DFT results

crystal  symmetry  case  measured  method  remark  result
(212)-oriented tetragonal Pd2AgHg surface  #123  -  -  r²SCAN  -  work function 4.55 eV
trigonal BiCuSn3Te5  #156  -  -  r2SCANh  -  formation energy -0.22 eV/atom
Ca2Zr7O16  Cm  -  -  r²SCAN  -  magnetic moment 0.00 μB/atom
perovskite HoGaO3  -  -  -  harmonic phonons in HSE06 (as a correction to r2SCAN's)  -  root-mean-square displacement of O along one axis at 298 K by HSE06 0.072 Å; mean frequency of O's phonons by HSE06 442 cm⁻¹
double perovskite Cs2AgInF6  Fm-3m  -  -  HSE06  -  theoretical least direct gap 4.14 eV
Rb4Si5O12  P42/n  -  -  r²SCAN  -  bulk modulus 20 GPa
orthorhombic ZnTaNbO6  #60  -  -  HSE06  -  theoretical least direct gap 4.60 eV; theoretical band gap with spin-orbit coupling 4.55 eV; density 7.08 g/cm³; energy above competing phases 11 meV/atom
tetragonal CsAl(CN2)2  #91  -  -  r²SCAN  -  bulk modulus 22 GPa
(12-38)-oriented rhombohedral Y4NiRh2Pd surface  #166  nonmagnetic calculation  -  PBEsol  -  work function 3.17 eV
(211)-oriented cubic Cu3Ga surface  #221  -  -  r²SCAN  -  surface energy 1.46 J/m2
Ag2MgGeTe4  I-4  temperature: 900, phases: crystal  -  r2SCAN+rVV10  -  volume of the crystal at 900 K, by ab initio dynamics 31.89 Å³ per atom
trigonal BaCu2GeSe4  #152  -  -  strained cells' levels (r2SCAN, without spin-orbit coupling)  -  electrons' deformation potential 5.0 eV
monoclinic lanthanum nickel manganite  #14  -  saturation moment per atom 0.424 μB (polycrystal, magnetisation at 5 K and 5 T); La2NiMnO6 (double perovskite): ordered moment 3 μB (ceramic, for Mn, neutron diffraction)  r2SCAN+U  -  largest atomic moment 2.73 μB; magnetisation 0.50 T; lead of parallel spins over the best other order 30 meV per magnetic atom
Ga2GeSi5As2  R-3m  temperature: 300, bands: hse06, doping: 20  -  Boltzmann transport with scattering in proportion to the density of states (r2SCAN's bands fitted to HSE06's, with spin-orbit coupling)  -  Seebeck coefficient with 10²⁰ electrons per cm³ at 300 K, with scattering in proportion to the density of states 48 μV/K; Seebeck coefficient with 10²⁰ holes per cm³ at 300 K, with scattering in proportion to the density of states 30 μV/K
half-Heusler MnNiAs  -  -  -  r²SCAN  -  magnetic moment 1.34 μB/atom
(310)-oriented cubic Li2MgAg surface  #225  -  -  r²SCAN  -  work function 3.31 eV
cubic Ba2ZrTiO6  #225  -  -  r²SCAN  -  density 6.16 g/cm³; cohesive energy 6.65 eV/atom
SrPd3Ag2  P6/mmm  -  -  r2SCAN, from the optical spectrum  -  plasma energy of the free electrons 4.36 eV
tetragonal Pd5Cu2In2  #123  -  -  r²SCAN  -  bulk modulus 155 GPa
monoclinic Cs2Rb8Cr11Te16  #8  -  -  r²SCAN  -  volume 36.3 Å³/atom
hexagonal Sc3MgB8  #191  spin-orbit: if heavy  -  r²SCAN  -  resistivity at 300 K of a square wire 8 nm wide in r2SCAN, with any correction for spin-orbit coupling 25.2 μΩ cm
orthorhombic ScHf5CuTe2  #38  -  -  r2SCAN+rVV10  -  density 11.24 g/cm³; energy above competing phases 62 meV/atom; cohesive energy 5.70 eV/atom; states at Fermi level 0.56 per eV per atom
tetragonal HgScTe  #129  -  -  r²SCAN  -  volume 24.8 Å³/atom
orthorhombic Ta3BC2  #63  -  -  r²SCAN  -  volume 11.2 Å³/atom
trigonal BiRh3S6  #163  temperature: 300  -  Boltzmann equation in PET-MAD, on a structure that the potential relaxed and DFT didn't  -  mean lattice thermal conductivity at 300 K by the Boltzmann equation in a learned potential 5.38 W/(m K); lattice thermal conductivity in its best direction at 300 K by the Boltzmann equation in a learned potential 7.21 W/(m K); lattice thermal conductivity in its worst direction at 300 K by the Boltzmann equation in a learned potential 1.72 W/(m K); ratio of the best direction's lattice thermal conductivity to the worst's at 300 K by the Boltzmann equation in a learned potential 4.19; mean lattice thermal conductivity with one isotope of each element at 300 K by the Boltzmann equation in a learned potential 5.39 W/(m K); mean width of the phonons, as a share of their frequency, at 300 K by the Boltzmann equation in a learned potential 1.26 %
trigonal BeB23As23Te  #156  -  -  r2SCAN+rVV10  -  magnetic moment 0.00 μB/atom
(01-15)-oriented rhombohedral RbSn2P2 surface  #166  -  -  r²SCAN  -  work function 3.82 eV
MgAu2O4  I41  (100) surface  -  r²SCAN  -  surface energy 1.14 J/m2
TaAu  P4/nmm  -  -  r²SCAN  the magnetic order is undecided  largest atomic moment 0.28 μB; magnetisation 0.00 T; size of the spin polarisation at Fermi level 0.00 %; lead of parallel spins over the best other order -1 meV per magnetic atom
(211)-oriented tetragonal K2HgGeTe4 surface  #121  -  -  r²SCAN  -  surface energy 0.25 J/m2
tetragonal cadmium diphosphide  #98  temperature: 300  CdP2 (P43212): thermal conductivity 15 W/(m K) (single crystal, 300 K)  Boltzmann equation in PET-MAD, on a structure that the potential relaxed and DFT didn't  -  mean lattice thermal conductivity at 300 K by the Boltzmann equation in a learned potential 4.83 W/(m K); lattice thermal conductivity in its best direction at 300 K by the Boltzmann equation in a learned potential 6.53 W/(m K); lattice thermal conductivity in its worst direction at 300 K by the Boltzmann equation in a learned potential 3.98 W/(m K); ratio of the best direction's lattice thermal conductivity to the worst's at 300 K by the Boltzmann equation in a learned potential 1.64; mean lattice thermal conductivity with one isotope of each element at 300 K by the Boltzmann equation in a learned potential 4.91 W/(m K); mean width of the phonons, as a share of their frequency, at 300 K by the Boltzmann equation in a learned potential 1.94 %
Nb4C3O2  R-3m  -  -  phonons alone in r2SCAN, at 300 K  -  mean free path of electrons at 300 K in r2SCAN 1.4 nm